Calculated properties

| Crystal | Space group | Case | Theory | Remark | Volume per atom [Å³/atom] | measured |
|---|---|---|---|---|---|---|
| intermetallic ScNb | P-6m2 | 1/1 SL | MACE-MPA-0 (machine-learned potential) | - | 20.4 | - |
| HfZrBr3Cl3 | P31m | 1/1 SL | rev-vdW-DF2 | - | 28.6 | - |
| YBiO2Cl2 | P21/m | 4 + 4 superlattice | DFT (LDA) | - | 16.9 | - |
| Mn6ZnHgCN | P4mm | 1 + 1 superlattice | DFT-PBE | - | 12.3 | - |
| intermetallic IrPt | P-3m1 | 2/2 SL | DFT-PBE | - | 15.1 | - |
| intermetallic FeCo2 | P-6m2 | - | DFT-r2SCAN | - | 11.1 | - |
| Co3Pd | Imm2 | - | SevenNet-l3i5 (machine-learned potential) | - | 12.3 | - |
| cubic Laves phase SrPd2 | Fd-3m | - | DFT-r2SCAN | - | 20.3 | volume = 19.97 Å³/atom (diffraction) |
| tetragonal BaO2 | - | - | DFT-r2SCAN | - | 16.6 | volume = 16.52 Å³/atom (diffraction) |
| aluminum antimonide (AlSb) | F-43m | - | PET-MAD-S 1.6 (machine-learned potential) | - | 29.6 | volume = 28.86 Å³/atom (diffraction) |
| zirconium titanium niobium nitride (ZrTiNbN3) | P3m1 | - | DFT-PBEsol | - | 10.5 | - |
| hafnium titanium niobium nitride (HfTiNb2N4) | P2/m | - | DFT-PBE | - | 10.7 | - |
| HfSnGeSiO8 | P2 | 2/2 SL | MACE-MPA-0 (machine-learned potential) | - | 10.3 | - |
| face-centered cubic Ag | - | - | EAM (force field) | - | 17.1 | volume = 17.05 Å³/atom (293 K, diffraction) |
| VWSi2C4 | P3m1 | 2/2 SL | DFT-PBE | - | 11.4 | - |
| In4AlGaAs4Sb2 | P3m1 | 1 + 1 superlattice | DFT-r2SCAN | - | 28.7 | - |
| TaNbCN | P3m1 | 2/2 SL | DFT-PBE | - | 11.1 | - |
| magnesium copper silicide (MgCu2Si) | P63/mmc | - | MACE-MPA-0 (machine-learned potential) | - | 14.4 | - |
| TeO3 | R-3c | - | SevenNet-0 (machine-learned potential) | - | 12.1 | volume = 11.27 Å³/atom (diffraction) |
| vacancy-ordered double perovskite Rb2SnCl6 | Fm-3m | - | DFT-PBE | - | 31.8 | volume = 28.94 Å³/atom (diffraction) |
| indium gallium aluminum phosphide (InGaAl2P4) | P-4m2 | 1/1 SL | DFT-PBE | - | 22.1 | - |
| CdMg3Se2S2 | Pm | 2 + 2 superlattice | PET-MAD-S 1.6+D3(BJ) (machine-learned potential) | - | 24.7 | - |
| Zr4CN3 | C2/m | - | DFT-r2SCAN | - | 12.3 | - |
| In3AlP2Sb2 | Pmm2 | - | PET-OMAD-S (machine-learned potential) | - | 28.3 | - |
| K4Cl2IBr | P2/c | 2/2 SL | DFT-PBE | - | 37.0 | - |
| CoNiSi2Ge2 | R3m | 2/2 SL | MACE-MPA-0 (machine-learned potential) | - | 14.4 | - |
| iron nickel platinum boride (Fe4NiPtB6) | Amm2 | 1/1 SL | MACE-MPA-0 (machine-learned potential) | doubtful: it relaxed to a cell whose proportions differ from the given one's by over 8% | 8.4 | - |
| chalcopyrite AgInSe2 | I-42d | - | DFT-r2SCAN | - | 28.1 | volume = 27.00 Å³/atom (diffraction) |
| rutile SnO2 | P42/mnm | - | rigid-ion Morse (force field) | - | 12.0 | volume = 11.92 Å³/atom (diffraction) |
| ZnCdSeTe | P3m1 | 4/4 SL | DFT-PBEsol | - | 27.9 | - |
| Zn2AlInP2S2 | R3m | 2/2 SL | DFT-PBEsol | - | 21.2 | - |
| intermetallic NiPtAg2Cu4 | P4/mmm | 1/1 SL | EAM (force field) | - | 13.6 | - |